First-principles data

cubic Si₃As₄ in P-43m, #215 was studied in GW (G₀W₀@PBE), where its calculated band gap equals 0.70 eV.

antifluorite Rb2Se in Fm-3m was studied in PBE0@PBE, where its calculated band gap equals 3.32 eV.

trigonal ordered Ga₀.₅Al₀.₅As₀.₅Sb₀.₅ in P3m1, #156 (+2% biaxial strain in the (0001) plane) was studied in HSE, where its calculated band gap equals 0.87 eV.

A sheet of GeBi2Te4 (+1.6% uniaxial strain in its plane, at right angles to a shortest lattice vector) was studied in HSE06@PBE, where its calculated band gap equals 1.30 eV.

Within PBE+U, HfTi3O8 in Imm2 is found to have a calculated band gap of 2.31 eV.

monoclinic ordered Hf₀.₇₅Zr₀.₂₅Se₂ in C2/m, #12 (P-3m1 order) was studied in HSE06@PBE, where its calculated band gap equals 1.20 eV.

Within DFT-LDA, cubic perovskite PbZrO₃ is found to have a calculated band gap of 2.30 eV.

monoclinic AlGa₂N₃ in Cc, #9 (-1% uniaxial strain along [100]) was studied in GGA-PBE, where its calculated band gap equals 2.59 eV. Experimentally, AlGa2N3 (alloy, P63mc) has a band gap of 4.09 eV (film, photoluminescence peak).

monoclinic Sr₂HfRuO₆ in C2/m, #12 (+4.5% biaxial strain in the (001) plane, other dimensions held) was studied in vdW-DF-cx, where its calculated band gap equals 0.00 eV.

anti-CdI2-type Ti₂O (+1.5% biaxial strain in the (0001) plane) was studied in GFN1-xTB (tight binding), where its calculated band gap equals 0.00 eV.

Within GGA-PBEsol, wurtzite HgTe in P6₃mc, #186 (-0.75% biaxial strain in the (11-20) plane) is found to have a calculated band gap of 0.00 eV. In the lab, unstrained HgTe (zincblende, F-43m) shows a band gap of 0.0 eV (298 K, zero-gap, direct).

Within rev-vdW-DF2, 1T-SnSe2 in P-3m1 is found to have a calculated band gap of 0.30 eV. When it is measured, the band gap is 1.0 eV (CdI2 type (C6), indirect).

orthorhombic Ni₅Al₃ in Cmmm, #65 (-3% biaxial strain in the (001) plane) was studied in GGA-PBE, where its calculated band gap equals 0.00 eV.

Within PW91, orthorhombic SbB₃N₄ in Pmm2, #25 is found to have a calculated band gap of 0.00 eV.

Within r²SCAN, rutile SnO2 in P42/mnm is found to have a calculated band gap of 1.68 eV. When SnO2 (P42/mnm) is measured, the band gap is 3.5 eV (approximate).

Within WC+SOC, Rb2WI6 in Fm-3m is found to have a calculated band gap of 0.00 eV.

MnSbS3 in R-3 was studied in HSE, where its calculated band gap equals 0.35 eV.

orthorhombic TaW₄Ru₃ in Cmmm, #65 (on the lattice of TaW4Mo3) was studied in PW91, where its calculated band gap equals 0.00 eV.

Within HSE, orthorhombic CsPbClI₂ in Pmmm, #47 is found to have a calculated band gap of 3.10 eV.

Within r²SCAN, LiSbSe2 in Cm is found to have a calculated band gap of 0.22 eV.

Within GGA-PBEsol, hexagonal Al₂CO in P-6m2, #187 (at 3 GPa) is found to have a calculated band gap of 1.87 eV.

Within PBE0, trigonal HgMnSeTe in P3m1, #156 is found to have a calculated band gap of 1.49 eV.

Within PBE+D3(BJ), orthorhombic ReMo₃S₈ in Imm2, #44 is found to have a calculated band gap of 0.00 eV.

wurtzite ZnSe was studied in LDA (VWN), where its calculated band gap equals 1.07 eV. In the lab, it shows a band gap of 2.8 eV (wurtzite, 300 K, direct).

GaAl2P3 in Cm was studied in optB88-vdW, where its calculated band gap equals 1.69 eV.

Within GGA-PBE, tetragonal TiWO₅ in I4mm, #107 is found to have a calculated band gap of 0.72 eV.

tetragonal TaNb₂SbO₁₀ in P4mm, #99 was studied in GGA-PBE, where its calculated band gap equals 0.97 eV.

Te-I (+1.5% shear strain between [1-100] and [0001]) was studied in optB88-vdW (remark: doubtful: the gap is so narrow that the bands may be crossed or inverted), where its calculated band gap equals 0.08 eV. When unstrained Te (trigonal, P3121) is measured, the band gap is 0.32 eV (quoted from earlier literature).

Within GGA-PBEsol, tetragonal TlScF₄ in P4/mmm, #123 is found to have a calculated band gap of 4.42 eV.

trigonal ordered In₀.₂₅Ga₀.₇₅Se₀.₅S₀.₅ in P3m1, #156 was studied in LDA (VWN), where its calculated band gap equals 0.70 eV.

Within HSE, a sheet of BiSbSeTe2 is found to have a calculated band gap of 1.17 eV.

tetragonal InGa₂P₃ in I-4m2, #119 (+0.75% biaxial strain in the (110) plane) was studied in HSE06@PBE, where its calculated band gap equals 1.96 eV.